Simulation summary

Compound, Symmetry, System, Theory, Result, experimental value
CoO(OH), #29, -, r2SCAN, magnetization M 0.0 μ_B/atom, -
bunsenite (NiO), -, transition: Néel, r²SCAN+U+rVV10 fit to orders, paramagnetic Curie temperature θ_p by total-energy mapping of magnetic orders -425 K; magnon bandwidth W from a fit to the energies of magnetic configurations 127 meV; magnon speed from a fit to the energies of magnetic configurations 43.0 km/s, "Curie-Weiss temperature -1310 K, highest magnon energy 117 meV (roughly, at 78 K, by inelastic neutron scattering, on a crystal with four domains)"
MnCuP, F-43m, -, r²SCAN+rVV10, maximum local magnetic moment 3.65 μB; μ_0M_s 0.00 T; magnetic energy difference ΔE = E_other − E_FM (lowest-energy other order) -373 meV per magnetic atom, -
GeBr3, #12, -, HSE06+D3, theoretical E_g 3.8 eV, -